We ran GGA-PBEsol on baddeleyite-type titania (P2_1/c, no. 14) (under an applied pressure of 6 GPa) (remark: doubtful: it includes the strain energy of another functional's geometry) and found that its relative enthalpy ΔH (vs. fluorite phase) is -210.5 meV atom⁻¹.

We ran GGA-PBEsol on TbCoAgB2 (I-4m2, no. 119) and found that its net magnetic moment μ is 1.23 μB per atom.

We ran GGA-PBEsol on shandite-type Ni3Sn2S2 (R-3m, no. 166) (+1% (11-20) biaxial strain) and found that its unit-cell parameter a is 5.449 Å, its unit-cell edge length c is 13.17 Å, its calculated density is 7.097 g/cc, its average nearest-neighbor distance is 2.316 Å, its minimum first-shell coordination distance d_min of S is 2.167 Å and its maximum distance from S to its first-shell neighbors is 2.170 Å. Experimentally, unstrained Ni3Sn2S2 (R-3m) has a = 5.465, c = 13.196 Å (powder X-ray diffraction). Experimentally, unstrained Ni3Sn2S2 (rhombohedral, R-3m) has a density of 6.97 g/cm³ (calculated from X-ray cell).

We ran PET-OMat-S (machine-learned potential) on Ga2AlPAs2 (Imm2, no. 44) (+1% (001) biaxial strain) and found that its average volume per atom is 22.9 Å3/atom.

We ran r²SCAN+D3(BJ) on ScGaO3 (Cm) (remark: doubtful: it includes the strain energy of another functional's geometry) and found that its E_form is -2.91 eV per atom.

When SiGe (C2/c, no. 15) (under an applied pressure of 1 GPa) is calculated with MACE-MPA-0 (machine-learned potential), the average volume per atom is 21.5 Å3/atom.

When Bi2In2Se3Te3 (Cm, no. 8) is calculated with PBE+D3(BJ), the E_form is -0.24 eV per atom.

When CaF2 (Pnnm) is calculated with GGA-PBEsol, the average volume per atom is 15.7 Å3/atom. Measurements on CaF2 (Fm-3m) find a volume of 13.59 Å³/atom (diffraction).

We ran HSE06@PBE on M'-yttrium orthotantalate (under an applied pressure of 15 GPa) and found that its calculated bandgap energy is 5.94 eV. As measured, YTaO4 (P2/c) has an optical gap of 5.1 eV (at an unstated temperature, from absorption and luminescence, on a powder).

When LaLuO3 (P3m1) (+1% biaxial strain in the (0001) plane) is calculated with MACE-MPA-0+D3(BJ) (machine-learned potential), the strain energy E_s is 2.155 meV atom⁻¹ and the mean in-plane normal stress in the tension-positive convention is 2.380 GPa.

When Mg3CuO4 (Pm-3m, no. 221) (+0.5% (001) biaxial strain) is calculated with r²SCAN, the calculated density is 4.489 g/cc, the average nearest-neighbor distance is 2.088 Å, the minimum first-shell coordination distance d_min of Cu is 2.088 Å, the maximum distance from Cu to its first-shell neighbors is 2.107 Å and the strain perpendicular to the (001) plane is -0.373 %.

When Hf3CN2 (P21/m) (-1% biaxial strain in the (001) plane) is calculated with r²SCAN, the unit-cell parameter a is 5.527 Å, the lattice constant b is 3.189 Å, the unit-cell edge length c is 7.934 Å, the calculated density is 13.67 g/cc, the average nearest-neighbor distance is 2.245 Å and the minimum first-shell coordination distance d_min of C is 2.232 Å.

We ran TPSS on CsRbH2 (P4/mmm) and found that its effective mass of electrons is 0.51 m_0.

We ran PBE+D3(BJ) on InGaTe2 (R3m, no. 160) and found that its lowest q = 0 optical phonon frequency ν_opt (minus sign if imaginary) is 38.64 cm⁻¹.

When Ga3V3N8 (Pm) (+1.5% uniaxial strain along [001]) is calculated with PET-OMat-S (machine-learned potential), the strain energy E_s is 0.925 meV atom⁻¹ and the uniaxial tensile stress (negative in compression) is 1.586 GPa.

We ran GGA-PBEsol on Hg3Se2Te (P3m1, no. 156) and found that its calculated density is 7.954 g/cc, its average nearest-neighbor distance is 2.688 Å, its unit-cell parameter a is 4.432 Å, its unit-cell edge length c is 21.78 Å and its average distance from the Hg site to its 4 nearest neighbors is 2.719 Å.

When Ta2Nb2C2TeS (Pmm2, no. 25) is calculated with GGA-PBE, the average volume per atom is 14.9 Å3/atom.

When HfTiNbN3 (I4mm) (-1.5% biaxial strain in the (110) plane) is calculated with GGA-PBEsol, the strain perpendicular to the (110) plane is 0.575 %.

We ran PBE+U on AgAlV3O8 (Cm, no. 8) and found that its unit-cell parameter a is 12.28 Å, its lattice constant b is 3.801 Å, its unit-cell edge length c is 6.439 Å and its β angle of the conventional unit cell is 107.5 deg.

We ran PET-OMAD-S (machine-learned potential) on Cd4SSeTe2 (Pm) (+1.2% biaxial strain in the (001) plane) and found that its average volume per atom is 30.5 Å3/atom.

When Lu2ScAlO6 (P4/mmm, no. 123) (lattice fixed to that of La2ScAlO6) is calculated with GGA-PBEsol, the average nearest-neighbor distance is 2.061 Å and the average distance from the Lu site to its 12 nearest neighbors is 2.763 Å.

When a 2D slab of SrBiO2F is calculated with LAK, the ionization potential (IP) is 4.81 eV.

When theta-Al2O3 (C2/m) (+1.6% uniaxial strain along [010]) is calculated with DFT-LDA, the maximum distance from O to its first-shell neighbors is 2.000 Å and the ⟨ε_⊥⟩ is -0.360 %.

We ran PET-OMat-S (machine-learned potential) on CoMgTi4O8 (F-43m) and found that its lowest q = 0 optical phonon frequency ν_opt (minus sign if imaginary) is 151.2 cm⁻¹.

When CoPdNi2Ge4 (Pm) is calculated with DFT-LDA, the E_form is -0.40 eV per atom.

We ran GGA-PBEsol on Cu2O (Pn-3m) and found that its average volume per atom is 12.6 Å3/atom. Experiment gives Cu2O (Pn-3m) a volume of 12.97 Å³/atom (diffraction).

We ran DFT-LDA on TlScF4 (P4/mmm, no. 123) (+1% [001] uniaxial strain) and found that its strain energy E_s is 0.244 meV atom⁻¹ and its uniaxial tensile stress (negative in compression) is 0.908 GPa.

We ran HSE06@PBE on a 2D slab of indium(II) sulfide (InS) and found that its calculated minimum direct band gap is 2.494 eV.

When AgGaSn (I4mm, no. 107) is calculated with MACE-MPA-0 (machine-learned potential), the elastic tensor component C11 is 66.38 GPa, the elastic tensor component C12 is 45.62 GPa, the elastic tensor component C13 is 44.48 GPa, the elastic tensor component C33 is 56.88 GPa and the elastic tensor component C44 is -8.05 GPa.

We ran GW (G0W0@LDA) on MgZnO2 (P3m1, no. 156) and found that its calculated minimum direct band gap is 3.696 eV. Measurements on MgZnO2 (alloy, P63mc) find a band gap of 4.5 eV (film).

We ran GGA-PBEsol on Ga3AlO6 (Cm, no. 8) ([100] axis strained by +3.6%, remaining dimensions unchanged) and found that its calculated bandgap energy is 2.36 eV. In experiments on Al0.5Ga1.5O3 (alloy, monoclinic beta, C2/m), the band gap is 5.15 eV (film, XPS energy loss onset).

We ran GGA-PBEsol on ScInAl2N4 (P3m1, no. 156) (-3% biaxial (10-10) strain at constant perpendicular cell length) and found that its average nearest-neighbor distance is 1.927 Å, its minimum first-shell coordination distance d_min of In is 2.053 Å and its maximum distance from In to its first-shell neighbors is 2.155 Å.